DFT results

[r2SCAN+D3(BJ)] bcc elemental gallium in Im-3m: volume = 18 Å³ per atom [observed: Ga (Cmcm): volume 18.68 Å³/atom (257 K, diffraction)]
[PET-OMat-S (machine-learned potential)] Ti6AgIn in Pm-3, pressure: 1.5 GPa: volume = 17 Å³ per atom
[r2SCAN] Al3Te2Se2 in C2/m, (100) in-plane biaxial strain of +1.5%: volume = 24 Å³ per atom
[r2SCAN+rVV10] HfSn4Se7Te3 in P3m1: volume = 28 Å³ per atom